Calculated properties

When Sc₅Pd₄Pt₅ZnSn₄(120) surface [I-4] is calculated with LDA, the work function is 4.27 eV.
When Mg₂Zr [P-3m1] is calculated with r2SCAN, the density is 3.35 g/cm³, the energy above competing phases is 36 meV/atom and the states at Fermi level is 0.55 per eV per atom.
When Ba₃SnSi₃Se [Cc] (start: r²SCAN) is calculated with GW (G0W0 from r2SCAN), the computed band gap is 1.30 eV.
When Pd₂Ta₅Mo₂N₆(0001) surface [P6₃/mmc] is calculated with r2SCAN (remark: on (0001), with the saddle 0.11 eV below the gas), the barrier to splitting gaseous H2 in r2SCAN is 0 eV.
We ran HSE06 on wurtzite Ge₀.₅Si₀.₅ and found that its volume is 21.4 Å³/atom.
We ran G0W0 from r2SCAN, with the vacuum from r2SCAN on Sr₃ONF(001) surface [Pnma] and found that its ionisation energy by G0W0 is 3.64 eV and its electron affinity by G0W0 is 0.34 eV.
We ran r2SCAN on Pt4Bi3Sb5 [P1] and found that its magnetic moment is 0.00 μB/atom.
We ran r2SCAN on ZrTa₂SnC₂ [R-3m] and found that its elongation of the equilibrium shape is 1, its flatness of the equilibrium shape is 2.54, its share of the equilibrium shape on its main form of face is 52 %, its mean surface energy of the equilibrium shape is 1.02 J/m², its formation energy of a 5 nm particle is -0.499 eV per atom and its sphericity of the equilibrium shape is 0.74.
We ran BEEF-vdW on Hᵢ in PtSnTe [Pbca] and found that its change of the cell's net moment with one H atom added is 0.00 μB.
When Cs₂CuSbO₄(100) surface [P2₁/m] is calculated with r2SCAN, the surface energy is 0.26 J/m2.
When BaCu₂TiS₄ [P2₁/c] is calculated with r2SCAN+rVV10, the density is 4.22 g/cm³, the energy above competing phases is -26 meV/atom and the cohesive energy is 4.83 eV/atom.
We ran r2SCAN+U on KAgMo₃O₁₀ [Pnma] and found that its magnetic moment is 0.00 μB/atom.
We ran r2SCAN on Ta₂W₂As [I4/mmm] and found that its formation energy is -0.01 eV/atom.
Measurements on Cs2PtI6 (Fm-3m) find an optical gap of 1.3 eV (powder, UV-vis-NIR with integrating sphere). We ran HSE06 on vacancy-ordered double perovskite Cs₂PtI₆ and found that its computed band gap is 1.33 eV.
We ran r2SCAN on half-Heusler TaFeSb [F-43m] and found that its volume is 17.2 Å³/atom.
We ran r2SCAN on Ga2ZrO5 [Cmcm] and found that its density is 5.34 g/cm³, its energy above competing phases is 98 meV/atom and its cohesive energy is 5.81 eV/atom.